Simulation summary

According to r²SCAN+rVV10, NaLiCr₂F₈ in Immm, orthorhombic (biaxially strained by +2.4% in the (100) plane) (remark: doubtful: it includes the strain energy of another functional's geometry) has a strain energy of 9.381 meV atom⁻¹.

According to DFT-PBE, BaSnHf₂O₆ in P4/mmm, tetragonal (remark: doubtful: it includes the strain energy of another functional's geometry) has a heat of formation of -2.95 eV atom⁻¹.

According to LAK, LiBiV₄O₁₂ in P1̄, triclinic (under an applied pressure of 5 GPa) has a conduction-band effective mass of 2.64 m₀.

At the PET-OMat-S (machine-learned potential) level, ZrMoN₂ in P3̄m1, trigonal (biaxially strained by +3% in the (112̄0) plane) shows a strain energy of 33.34 meV atom⁻¹ and a mean biaxial stress (tension positive) of 15.57 GPa.

According to SevenNet-0 (machine-learned potential), Pb₂TiNbO₆ in P4/mmm, tetragonal (remark: without LO-TO splitting) has a top zone-centre optical mode of 463 cm^-1.

At the DFT-r2SCAN level, LaTiGe in P4/nmm, tetragonal (same cell size and shape as YTiGe) shows a mean density of states in a window of roughly ±0.2 eV centred on E_F of 1.047 states/eV per atom.

According to MACE-MPA-0 (machine-learned potential), PbSnHf₂O₆ in P4/mmm, tetragonal has a B_0 of 171 GPa.

At the DFT-PBE level, hcp Ca in P63/mmc (started as hcp) shows a mean density of states in a window of roughly ±0.2 eV centred on E_F of 1.179 states/eV per atom, an intraband plasma frequency ω_p (isotropic average) of 3.664 eV, an ab-plane unscreened plasma frequency of 3.282 eV, a Drude ħω_p (c-axis component) of 4.328 eV, a ⟨ρλ⟩ (orientational average) of 19.58 10⁻¹⁶ Ω m² and an in-plane ρ_0 × λ (⊥ c) of 25.24 10⁻¹⁶ Ω m².

At the EAM (force field) level, Ag₂CoPb in Fm3̄m, cubic (remark: not the ground state; without LO-TO splitting) shows a top zone-centre optical mode of 135 cm^-1.

According to r²SCAN+D3(BJ), gallium monosulfide (GaS) in R3m, rhombohedral has a heat of formation of -0.82 eV atom⁻¹. In experiments on GaS (P63/mmc), the formation enthalpy is -46.4 kcal/mol (298 K, combustion calorimetry).

According to DFT-PBE, CuMnSb in I4̄m2, tetragonal has a magnetic moment per atom of 0.00 Bohr magnetons per atom.

At the DFT-PBE level, Ni₂TaSi in P4mm, tetragonal shows a B_0 of 197 GPa.

At the MACE-MPA-0 (machine-learned potential) level, Sc₂Si₃N₄O₃ in P4̄2₁m, tetragonal shows a heat of formation of -2.04 eV atom⁻¹.

At the PBE+U level, La4TlCoO8 in Cmmm shows a volume per atom of 15.8 Å3/atom.

At the PET-OMat-S (machine-learned potential) level, InAuSb₂ in P3m1, trigonal shows a heat of formation of 0.03 eV atom⁻¹.

At the DFT-PBEsol level, HfTi₂W₃N₆ in P3m1, trigonal (biaxially strained by -2% in the (0001) plane) shows a volume per atom of 9.7 Å3/atom.

At the DFT-PBEsol level, Ti₄CN₃ in C2/m, monoclinic (biaxially strained by -2% in the (010) plane) shows a mean density of states in a window of roughly ±0.2 eV centred on E_F of 0.361 states/eV per atom.

At the DFT-PBE level, ZrCoH3 in Cmcm shows an a of 3.537 Å, a b of 10.37 Å, a c-axis length of 4.313 Å, a mass density of 6.431 g/cc and an average nearest-neighbor distance ⟨d_NN⟩ of 1.750 Å. Experiment gives ZrCoH3 (Cmcm) a = 3.527, b = 10.463, c = 4.343 Å (powder, 298 K, diffraction, on the paper's own axes) and a density of 6.5 g/cm³.

According to DFT-r2SCAN, TaNbN2 in Cm (-3% biaxial strain in the (010) plane, other dimensions held) has a mean density of states in a window of roughly ±0.4 eV centred on E_F of 0.439 states/eV per atom, a strain energy of 40.49 meV atom⁻¹ and a mean biaxial stress (tension positive) of -17.26 GPa.

At the r²SCAN+rVV10 level, ordered AlP₀.₅As₀.₅ in P4̄m2, tetragonal (uniaxial strain ε = +1% along [110]) shows a strain energy of 0.578 meV atom⁻¹ and a uniaxial normal stress (compression negative) of 0.886 GPa.

At the DFT-PBE level, ZrWGe₄ in P2, monoclinic shows a shortest W nearest-neighbour distance of 2.661 Å and a first-shell W bond distance (max.) of 2.935 Å.

According to DFT-PBE, YGaAl₂N₄ in P3m1, trigonal has a hole effective mass m_h* harmonically averaged over directions of 0.886 m₀.

At the DFT-PBEsol level, Ba₂SnZrO₆ in P4/mmm, tetragonal (remark: without LO-TO splitting) shows a top zone-centre optical mode of 705 cm^-1.

According to MEAM (force field), Mn₂FeCo in Pmmm, orthorhombic (biaxially strained by +0.5% in the (001) plane) (remark: doubtful: it relaxed to a cell whose proportions differ from the given one's by over 8%) has a strain energy of 0.549 meV atom⁻¹ and a mean biaxial stress (tension positive) of 1.482 GPa.

At the DFT-r2SCAN level, Ti2IrPdSi4 in Pm shows a calculated energy band gap of 0.00 eV.

At the DFT-r2SCAN level, ErTaC₂ in R3̄m, rhombohedral shows a magnetic moment per atom of 0.74 Bohr magnetons per atom.

According to DFT (LDA), HgZn₆O₇ in C2/m, monoclinic has a heat of formation of -1.66 eV atom⁻¹.

According to MACE-MPA-0 (machine-learned potential), FeCoB in Ima2, orthorhombic (biaxially strained by +1.5% in the (001) plane) has a volume per atom of 9.0 Å3/atom.

At the DFT-PBEsol level, LiGaVS₄ in Imma, orthorhombic (ε_biax = +3% in the (100) plane, all other strains zero) shows a calculated energy band gap of 0.00 eV.

At the PET-OMAD-S (machine-learned potential) level, gallium monophosphide (GaP) shows a modulus of rigidity (Hill average) of 44.99 GPa, a VRH Young's modulus of 113.3 GPa, a c11 of 118.9 GPa, a c12 of 58.17 GPa, a c44 of 58.54 GPa and an isotropic Poisson ratio (VRH) of 0.259. When GaP (F-43m) is measured, the shear modulus is 55.3 GPa (isotropic average of measured elastic constants), the Young's modulus is 142 GPa, the C11 is 141.2 GPa (cubic ZnS structure), the C12 is 62.03 GPa, the C44 is 70.3 GPa (298 K) and the Poisson's ratio is 0.307 (zincblende).

According to MACE-MPA-0 (machine-learned potential), D03 Cu₃Al has a B_0 of 133 GPa.

At the PBEsol+D4 level, elemental selenium (Se) in P3₁21, trigonal shows a c33 of 118.7 GPa, a c44 of 49.83 GPa and an isotropic Poisson ratio (VRH) of 0.226. In experiments on it, the C33 is 74.1 GPa, the C44 is 18.3 GPa (at room temperature, on a single crystal) and the Poisson's ratio is 0.27 (from measured elastic constants, ultrasonic).